Compound; Space group; Case; experiment; Functional; Remark; Result
Ga2 In2 Pd1 Sr1; Cmc21; -; -; SOGGA11; -; ΔHf -0.5 eV atom⁻¹
Pt2 S1 Se5 Ta1; P3m1; neutral native tantalum interstitial (Ta_i), 36-site supercell; -; rev-vdW-DF2; -; density of states within about 0.4 eV of the Fermi energy 0.383 states/eV per atom
Ca4 S5 Sr1; C2/m; -; -; PET-MAD-S 1.6 (machine-learned potential); -; lowest Γ-point phonon frequency excluding acoustic modes (imaginary reported as negative) 100.5 cm-1
Ba1 Cl1 O2 Sb1 (100) surface; Cmcm; t_film = 8.7 Å; -; EV93; -; ionization potential 5.2 eV
Sc5Ag4In; P4/mmm; (110) surface, 7.2 Å film; -; LDA; doubtful: it includes the strain energy of another functional's geometry; specific surface energy 1.4 J/m²
As2 C2 Hf3 V1; P3m1; neutral hydrogen at an interstitial site (H_i), 32-site supercell; -; r2SCAN; -; density of states within about 0.4 eV of the Fermi energy 0.378 states/eV per atom
Bi2 In2 Sb2 Te9; Cm; nanosheet, 2 monolayers; -; r²SCAN+D3(BJ); doubtful; ionization potential 5.2 eV
B1 indium(III) arsenide (110) surface; -; t_film = 12.0 Å; -; r2SCAN; -; "mean nearest-neighbour (NN) spacing 2.752 Å; slab thickness between the outermost nuclei 10.15 Å; smallest interatomic separation 2.730 Å"
Co2 Ga2 Sn1 (0001) surface; P-3m1; t_film = 9.7 Å; -; r²SCAN+rVV10; -; density of states within about 0.2 eV of the Fermi energy 0.698 states/eV per atom
Co3 Ni4 Pt2 (100) surface; C2/m; t_film = 11.4 Å; -; PBEsol; -; specific surface energy 2.6 J/m²
Mg2 S7 Se2 Te1 Zn8; Pm; -; -; PBEsol; -; mean atomic volume 21 Å3/atom
Mo1 S4 W1; P-6m2; -; Mo1 S4 W1 (alloy, P63/mmc): band gap 1.4 eV (photoluminescence at ambient conditions); rVV10; -; "calculated largest energy gap near the Fermi level 0.848 eV; calculated HOMO-LUMO gap 0.848 eV"
Ge6 Ta1 Zr2; C222; -; -; PET-MAD-S 1.6 (machine-learned potential); without LO-TO splitting; top zone-centre optical mode 254 cm-1
Al5 As3 In1 N3; Cm; neutral vacancy on the nitrogen sublattice (V_N) (next to 4 Al), 36-site supercell; -; PBEsol; -; calculated HOMO-LUMO gap 0.000 eV
Se8 Sn1 Ta1 Zr2; -; neutral antisite tantalum on the zirconium sublattice (Ta_Zr) (site 1 of 2) in a sheet, 36-site supercell; -; r2SCAN; -; density of states within about 0.4 eV of the Fermi energy 0.209 states/eV per atom
N6 O1 P4 (010) surface; Pnnm; t_film = 6.9 Å; -; HSE06; -; calculated band-gap energy 3.7 eV
Co1 Ir1 La1 Si2; I-4m2; neutral vacancy on the silicon sublattice (V_Si), 25-site supercell; -; PBEsol; -; density of states within about 0.4 eV of the Fermi energy 0.594 states/eV per atom
In2 Ir1 Mg4 Pd1; P-6m2; neutral vacancy on the iridium sublattice (V_Ir), 32-site supercell; -; vdW-DF-cx; -; density of states within about 0.4 eV of the Fermi energy 0.413 states/eV per atom
LaGaAl3; I4mm; neutral Al vacancy (5-fold site), 45-atom cell; -; r²SCAN+D4; -; density of states within about 0.4 eV of the Fermi energy 0.427 states/eV per atom
Ba1 Co1 Fe1 P2; I-4m2; neutral antisite cobalt on the iron sublattice (Co_Fe), 25-site supercell; -; rev-vdW-DF2; -; density of states within about 0.4 eV of the Fermi energy 0.643 states/eV per atom
Ga3 Mg2 Pd2 (001) surface; C2/m; t_film = 12.4 Å; -; r2SCAN; -; specific surface energy 1.3 J/m²
In2 P1 Sb1 (110) surface; I-42d; t_film = 4.4 Å; -; PBEsol; -; specific surface energy 0.4 J/m²
V2MoAu; -; (100) film, about 9 Å thick (on the ordered crystal's own axes), with Pt for the outermost Au; -; r2SCAN; doubtful; work function φ 4.0 eV
Al2 C1 Ta3; P4132; boron atom occupying a carbon lattice site (B_C), 1 out of 4; -; r2SCAN; -; "a-axis length 7.085 Å; mean distance between the dopant and its 6 nearest neighbours 2.252 Å; volume change per atom 0.938 %"
Cd4 Mg1 O5; I4/m; -; -; PBEsol; -; calculated band-gap energy 0.0 eV
samarium oxide bromide (100) surface; P4/nmm; t_film = 3.9 Å; -; PBEsol; -; specific surface energy 0.5 J/m²
CuC2NH2Br; P-1; nanosheet, number of layers: 1; -; HSE06+D3; -; "vertical distance between the top and bottom atoms 3.981 Å; a-axis length 3.921 Å; lattice constant b 8.465 Å"
Au1 Ca3 Pt2; Cmmm; -; -; PET-MAD-S 1.6 (machine-learned potential); -; mean atomic volume 22 Å3/atom
In1 Ni6 Sc8 Sn1; P2/m; -; -; LDA; -; calculated band-gap energy 0.0 eV
Sr2TeH2; I4/mmm; (100) surface, 6.2 Å film; -; PET-OMAD-S+D3(BJ) (machine-learned potential); -; specific surface energy 1.2 J/m²
In3 N8 Sc4 Y1; Pm; carbon atom occupying a nitrogen lattice site (C_N) (site 5 of 8), 1 out of 16; -; r2SCAN; -; substitution energy 3.6 eV
GaAl3As2Sb2; P3m1; -; -; PET-OMAD-S (machine-learned potential); -; bulk modulus K 56 GPa